{"formula": "chalcopyrite MgSiAs2", "sg": "#122", "case": "Co on the Si site, site fraction 1/10", "xc": "HSE06 hybrid DFT", "calculated widest gap near the Fermi level [eV]": 1.146, "calculated gap between filled and empty levels [eV]": 0.000, "net spin moment of the cell [μB]": 1, "largest spin moment on one atom [μB]": 2.005, "experimental value": "undoped MgSiAs2 (I-42d): band gap = 1.83 eV"}
{"formula": "rhombohedral vanadium thallium fluoride (VTlF2)", "sg": "#166", "case": "(11-20) facet, 6.5 Å thick film", "xc": "HSEsol", "largest spin moment on one atom [μB]": 2.401}